Calculated properties

| formula | symmetry | case | observed | theory | result |
|---|---|---|---|---|---|
| SrGaAs | Pnma, no. 62 | - | - | DFT-r2SCAN | volume 26.0 Å³/atom |
| rutile HfO2 | P42/mnm | - | HfO2 (P21/c): band gap 5.9 eV | B3LYP | calculated band gap 5.85 eV |
| Hf3SnO8 | P1 | - | - | DFT-HSE06 | calculated least direct gap 5.37 eV; calculated band gap with spin-orbit coupling 5.34 eV |
| MgAg7Zn4 | P-1, no. 2 | - | - | DFT-r2SCAN | volume 16.3 Å³/atom |
| LuBiO4 | P4212, no. 90 | - | - | r2SCANh | calculated least direct gap 2.07 eV; density 9.92 g/cm³ |
| Cr3GaC2 | P63/mmc, no. 194 | - | - | DFT-r2SCAN | surface energy of the lowest termination of the easiest face 1.65 J/m²; work function of the lowest termination of the easiest face 4.41 eV |
| BaLaMgRuO6 | I-4 | - | - | harmonic phonons (r2SCAN, with PBEsol+U's Born charges) | lowest optical phonon at Γ (negative if imaginary) by r2SCAN -44 cm⁻¹; highest phonon at Γ without the LO shift by r2SCAN 728 cm⁻¹; lowest phonon among the waves that double the cell (negative if imaginary) by r2SCAN 44 cm⁻¹; most imaginary phonon (negative, or 0 if there is none) by r2SCAN -44 cm⁻¹; top of the phonon spectrum by r2SCAN 728 cm⁻¹ |
| La3V2N6 | I4/mmm | - | - | DFT-r2SCAN | shear modulus 87 GPa; Young's modulus 222 GPa |
| La7MnTa8O8N16 | P1 | - | - | DFT-HSE06 | calculated band gap 2.22 eV |
| ThTcGe2 | Pnma, no. 62 | - | - | r2SCAN+rVV10 | volume 20.0 Å³/atom |
| CsYW2O8 | C2/c, no. 15 | - | - | DFT-r2SCAN | calculated least direct gap 3.92 eV |
| DyP | Fm-3m | - | - | DFT-r2SCAN | formation energy -1.88 eV/atom |
| hexagonal antiperovskite Ba3SbN | P63/mmc | - | - | DFT-r2SCAN | electronic permittivity by r2SCAN 9.00 |
| Li4CrO5 | P-1, no. 2 | - | - | DFT-r2SCAN | calculated band gap 1.38 eV |
| HfZr2Se6 | P-3m1, no. 164 | - | - | DFT-r2SCAN | density 5.75 g/cm³; energy above competing phases 1 meV/atom; cohesive energy 5.23 eV/atom |
| Tb3Co2Ge4 | C2/m | - | - | DFT-r2SCAN | volume 18.9 Å³/atom |
| SrPt3Ge | P4/nmm, no. 129 | - | - | DFT-r2SCAN | bulk modulus 133 GPa |
| Zn2InSb5 | Cm, no. 8 | - | - | r2SCAN+rVV10 | formation energy 0.09 eV/atom |
| ordered Ga0.75Al0.25P | I-42m, no. 121 | aluminum-site copper (Cu_Al) | - | r2SCAN, against HSE06's band edges | defect's deepest level, from the nearer band edge 1.07 eV |
| SnSi26C27 | F-43m | (110) surface | - | DFT-r2SCAN | surface energy 3.10 J/m2 |
| Pd20Sb7 | R-3 | (0001) surface | - | r2SCAN+rVV10 | work function 4.73 eV |
| rock-salt BaO | Fm-3m, no. 225 | - | formation enthalpy -548 kJ/mol (quoted experimental value) | DFT-HSE06 | formation energy -2.56 eV/atom |
| PdGe64 | R-3m, no. 166 | interstitial carbon (C_i) | - | DFT-r2SCAN | binding energy of one added C atom -3.77 eV; volume that one added C atom takes up 16.5 Å³; change of the cell's net moment with one C atom added 0.00 μB |
| Ta4MoC4 | I4/m, no. 87 | (0 0 1) facet | - | the study of adsorption in HSE06+D4 (starting from r2SCAN's structures) | adsorption energy of H by HSE06+D4 -0.58 eV; adsorption energy of N by HSE06+D4 -2.01 eV; adsorption energy of H less that of N by HSE06+D4 1.43 eV |